Simulation summary

When rock-salt KBr in Fm-3m is calculated with PBE, the volume is 37.6 Å³/atom. In experiments on it, the volume is 35.69 Å³/atom (diffraction).

We ran PBEsol on magnesium antimonide in P-3m1, #164 (under biaxial strain of -3% in the (0001) plane) (remark: without LO-TO splitting) and found that its top optical phonon is 263 cm-1.